DFT results

trigonal Cl2Ni (P-3m1)
functional: LDA
volume: 18.0 Å³/atom
measured: Cl2Ni (R-3m): volume = 20.31 Å³/atom (diffraction)